| Formula | Symmetry | System | Method | Remark | Result | experiment |
|---|---|---|---|---|---|---|
| cadmium zinc fluoride (CdZnF₄) | Cmmm | under 12 GPa | HSE06@PBE | - | calculated band gap Eg 5.40 eV | - |
| Au (gold) | - | uniaxial strain ∥ [001]: -0.8% | r2SCAN+D3(BJ) | - | DOS within ~0.2 eV of EF 0.268 states/eV per atom; mean magnitude of the group velocity on the Fermi surface 14.33 10⁵ m/s; strain energy Es 0.175 meV/atom; uniaxial tensile stress (negative in compression) -0.331 GPa | - |
| HfSi₂ (hafnium disilicide) | Fddd | - | DFT (PBE) | - | mean atomic volume 16.2 Å³/atom | HfSi2 (Cmcm): volume = 16.23 Å³/atom (diffraction) |
| magnesium mercury chloride (MgHgCl₄) | P4̄m2 | under 1 GPa | GW (G₀W₀@PBE) | - | calculated lowest direct band-gap energy E_dir 3.981 eV | - |
| AuNiSnBi | P3m1 | - | MACE-MPA-0 (machine-learned potential) | - | GH 28.32 GPa; polycrystalline Young's modulus (Hill) 76.27 GPa; C11 119.6 GPa; C12 69.63 GPa; C13 59.08 GPa; C33 130.4 GPa | - |
| zhangpeishanite (BaFCl) | - | - | r2SCAN meta-GGA | - | mean atomic volume 23.3 Å³/atom | volume = 23.25 Å³/atom (diffraction) |
| bismuth aluminum oxide (Bi₂Al₄O₉) | Pbam | - | PBE+D3 | - | calculated lowest direct band-gap energy E_dir 2.689 eV | - |
| W₄SSe₇ | Pm | (001) plane strained biaxially by +1% | PBE+D3(BJ) | - | harmonic mean of the directional hole effective masses 0.768 m_0; strain energy Es 2.776 meV/atom; mean in-plane stress (negative in compression) 2.316 GPa | - |
| scandium yttrium gallium nitride (Sc₃YGaN₅) | R3m | - | DFT (PBE) | - | ρ 5.129 g/cm3; ⟨dNN⟩ 2.259 Å; lattice constant a 3.231 Å; lattice constant c 39.04 Å; mean bond length between the Ga site and its 6 nearest neighbours 2.213 Å | - |
| sodium iron niobium oxide (NaFeNb₂O₆) | P4/mmm | - | LAK | - | calculated band gap Eg 0.00 eV | - |
| wurtzite indium antimonide | - | (0001) plane strained biaxially by -0.5% | DFT-LDA | - | calculated band gap Eg 0.00 eV | unstrained InSb (zincblende, F-43m): band gap = 0.18 eV (298 K) |
| Sc-Pd compound ScPd₃ | Pm3̄m | in the unit cell of ScAl₃ | PET-OMat-S (machine-learned potential) | - | GH 38.78 GPa; polycrystalline Young's modulus (Hill) 102.5 GPa; C11 126.7 GPa; C12 80.66 GPa; C44 55.00 GPa; ν (Hill average) 0.322 | - |
| Cs4SnWCl12 | P4/mmm | - | PET-MAD-S 1.6 (machine-learned potential) | - | GH 6.79 GPa; polycrystalline Young's modulus (Hill) 16.98 GPa; C11 21.83 GPa; C12 4.34 GPa; C13 8.35 GPa; C33 16.40 GPa | - |
| indium gallium phosphide (InGaP₂) | P3m1 | uniaxial strain ∥ [0001]: +1.6% | PBE0@PBE | - | calculated lowest direct band-gap energy E_dir 2.298 eV | unstrained InGaP2 (alloy, F-43m): band gap = 1.9 eV (295 K) |
| ZrGe₂SiO₈ | Imm2 | - | HSE06@PBE | - | calculated band gap Eg 4.34 eV | - |
| Ni-Cu-Al compound NiCuAl | I4mm | - | DFT (PBEsol) | - | formation energy per atom -0.36 eV atom⁻¹ | - |
| GeSi₂N₄ | Cc | (001) plane strained biaxially by -2% | GLLB-SC | - | calculated lowest direct band-gap energy E_dir 5.323 eV | - |
| cubic perovskite lead zirconate | - | - | revPBE | - | mean atomic volume 15.0 Å³/atom | PbZrO3 (Pbam): volume = 14.25 Å³/atom (300 K, diffraction) |
| TiSn₂S₅Se | P3m1 | uniaxial strain ∥ [0001]: +0.75% | rev-vdW-DF2 | - | mean atomic volume 22.3 Å³/atom | - |
| LaYO₃ (lanthanum yttrium oxide) | P3m1 | (0001) plane strained biaxially by +2% | DFT (PBEsol) | without LO-TO splitting | highest optical phonon frequency at Γ 493 cm^-1 | - |
| GaSb (gallium antimonide) | - | - | DFT (PBEsol) | - | mean atomic volume 28.6 Å³/atom | - |
| SnGeSi₄ | P3m1 | uniaxial strain ∥ [11̄00]: +1.5% | GFN1-xTB (tight binding) | - | mean atomic volume 24.0 Å³/atom | - |
| HfNbN2 | P-6m2 | - | DFT (PBE) | - | formation energy per atom -1.30 eV atom⁻¹ | - |
| magnesium zinc oxide (MgZnO₂) | Cm | uniaxial strain ∥ [100]: -0.75% | DFT-LDA | - | harmonic mean of the directional hole effective masses 0.814 m_0; strain energy Es 0.248 meV/atom; uniaxial tensile stress (negative in compression) -0.898 GPa | - |
| yttrium indium aluminum nitride (YInAl₂N₄) | Pmmm | - | AM05 | doubtful | harmonic mean of the directional hole effective masses 0.565 m_0 | - |
| lanthanum lutetium aluminum oxide (LaLuAl₂O₆) | Imm2 | - | WC | doubtful: it includes the strain energy of another functional's geometry | formation energy per atom -3.34 eV atom⁻¹ | - |
| MgS | P63mc | - | DFT (PBE) | - | ρ 2.030 g/cm3; ⟨dNN⟩ 2.463 Å; lattice constant a 4.036 Å; lattice constant c 13.07 Å; mean bond length between the Mg site and its 4 nearest neighbours 2.465 Å | MgS (cubic, Fm-3m): density = 2.68 g/cm³ (theoretical density) |
| thallium tantalum niobium oxide (Tl₆TaNbO₈) | Amm2 | - | DFT (PBE) | - | mean atomic volume 21.4 Å³/atom | - |
| Pb₃Se₂Te | C2/m | C2/m-type ordering | GFN1-xTB (tight binding) | - | ΔE relative to the C2/c configuration -1.271 meV/atom | - |
| Pb₂SSe | Pmm2 | - | DFT (PBE) | without LO-TO splitting | highest optical phonon frequency at Γ 104 cm^-1 | - |
| aluminum indium arsenide (AlIn₃As₄) | P4̄3m | - | DFT (PBEsol) | - | calculated lowest direct band-gap energy E_dir 0.222 eV | - |
| scandium aluminum nitride (ScAlN₂) | R3̄m | - | AM05 | - | calculated band gap Eg 0.68 eV | - |